DFT results

RhO2F6 (P-1), at 2 GPa; r²SCAN+D3(BJ); volume 12.4 Å³/atom; vs measured: RhO2F6 (P-1) at ambient pressure: volume = 12.90 Å³/atom (diffraction)
yttrium hafnium indium nitride Y2HfInN (P4/mmm); r²SCAN+rVV10; volume 20.5 Å³/atom
nickel germanide Ni3Ge (P6_3/mmc), +2.4% uniaxial strain along [1-100]; DFT (r2SCAN); volume 11.1 Å³/atom
lead cadmium tin selenide Pb2CdSnSe4 (R-3m); DFT (PBEsol); volume 26.3 Å³/atom
Zr2VSi2Ge (Cmmm); N12; volume 16.1 Å³/atom
Rb3GaH6 (Fm-3m); DFT (PBEsol); volume 16.7 Å³/atom
indium tin telluride InSnTe3 (P-31m); rVV10; volume 35.5 Å³/atom
Au2Cu (I4/mmm); HISS; volume 15.7 Å³/atom
Pb2MgN6C6O6 (R-3); MACE-MPA-0 (machine-learned potential); volume 11.3 Å³/atom
RbKLaYO4 (P2/m); CAM-B3LYP; volume 18.0 Å³/atom
rhombohedral perovskite potassium niobate, +1.5% uniaxial strain along [1-100]; PET-OMat-S (machine-learned potential); volume 13.8 Å³/atom; vs measured: unstrained KNbO3 (P4mm): volume = 12.98 Å³/atom (diffraction)
ZnGa2SiN4 (I-42m); PET-MAD-S 1.6 (machine-learned potential); volume 10.8 Å³/atom
LaOs2Al2B (P4/mmm); BLYP; volume 17.7 Å³/atom
titanium iridium nitride Ti2IrN (R-3m); hybrid DFT (HSE06); volume 12.2 Å³/atom
aluminum indium gallium arsenide Al2InGa2As5 (Cm); hybrid DFT (HSE06); volume 23.9 Å³/atom
InGaNAs (R3m), -2% biaxial strain in the (0001) plane; DFT (r2SCAN); volume 18.5 Å³/atom
HfPb2GeO8 (Cmm2); DFT (r2SCAN); volume 12.4 Å³/atom
platinum copper boride Pt2CuB (P-3m1); SevenNet-0 (machine-learned potential) (remark: doubtful: it relaxed to a cell whose proportions differ from the given one's by over 8%); volume 13.4 Å³/atom
HfSnS2Se2 (Pm); BEEF-vdW; volume 27.2 Å³/atom
Bi2STeCl2 (P3m1), +2% uniaxial strain along [0001]; rVV10; volume 31.3 Å³/atom
body-centered tetragonal zinc oxide, +0.8% uniaxial strain along [001]; PET-OMAD-S (machine-learned potential); volume 12.4 Å³/atom; vs measured: unstrained ZnO (P63mc): volume = 11.90 Å³/atom (293 K, diffraction)
Ba-Ca-Sn compound BaCa3Sn8 (R32); r²SCAN+rVV10+SOC; volume 32.9 Å³/atom
Li2InAlSeS3 (P1); PET-OMat-S (machine-learned potential); volume 22.5 Å³/atom
Mo-Mn-V-Pt compound Mo2MnVPt4 (Cmmm); PET-OMat-S (machine-learned potential); volume 14.7 Å³/atom